Calculated properties

Within SevenNet-0 (machine-learned potential), Fe₅Pt₃Ni₂ (space group P4/mmm) (-1.5% biaxial strain in the (100) plane) is found to have a volume of 12.7 Å³ per atom.
Within r2SCAN meta-GGA, O3-LiCoO₂ (+3% biaxial strain in the (0001) plane) is found to have a volume of 8.3 Å³ per atom. When unstrained LiCoO2 (R-3m) is measured, the volume is 8.06 Å³/atom (diffraction).
ordered W₀.₃₇₅Mo₀.₆₂₅N (space group P3̄m1) was studied in DFT (PBEsol), where its volume equals 9.9 Å³ per atom.
Within PW91, rhombohedral Bi (space group R3̄m) (at 6 GPa) is found to have a volume of 32.5 Å³ per atom. In the lab, Bi (R-3m) at ambient pressure shows a volume of 34.99 Å³/atom (4 K, diffraction).
InGaS₃ (space group R3c) (+1.5% biaxial strain in the (0001) plane) was studied in r2SCAN meta-GGA, where its volume equals 20.6 Å³ per atom.
Within MACE-MPA-0 (machine-learned potential), ZnIn₂GeO₆ (space group P6̄m2) is found to have a volume of 12.5 Å³ per atom.
Within DFT-LDA, zincblende HgSe (space group F4̄3m) is found to have a volume of 28.2 Å³ per atom. When HgSe (F-43m) is measured, the volume is 28.07 Å³/atom (diffraction).
Within PET-OMAD-S (machine-learned potential), GeTi₃O₈ (space group R3m) (+3.6% biaxial strain in the (0001) plane) is found to have a volume of 24.0 Å³ per atom.
ZrTi4N5 (space group I4/m) (-4.5% uniaxial strain along [100]) was studied in MACE-MPA-0 (machine-learned potential), where its volume equals 9.9 Å³ per atom.
BaSrZrTiO₆ (space group Pmm2) (+1.5% uniaxial strain along [001]) was studied in rigid-ion Morse (force field) (remark: doubtful), where its volume equals 13.6 Å³ per atom.
CoNi₂Al₃ (space group P4/mmm) was studied in PET-MAD-S 1.6 (machine-learned potential), where its volume equals 11.6 Å³ per atom.
Within MACE-MPA-0 (machine-learned potential), LuGa₂AlO₆ (space group R3) is found to have a volume of 10.5 Å³ per atom.
CLYC (Cs₂LiYCl₆) was studied in WC, where its volume equals 27.2 Å³ per atom. Experiment gives it a volume of 28.82 Å³/atom (diffraction).
PdNi3Si2 (space group P-3m1) (at 1.5 GPa) was studied in DFT (PBEsol), where its volume equals 11.4 Å³ per atom.
ordered Ga₀.₅In₀.₅Sb (space group P3m1) was studied in revPBE, where its volume equals 34.6 Å³ per atom.
Within PBE+D3(BJ), NbS2 (space group P63/mmc) (at 8 GPa) is found to have a volume of 16.8 Å³ per atom.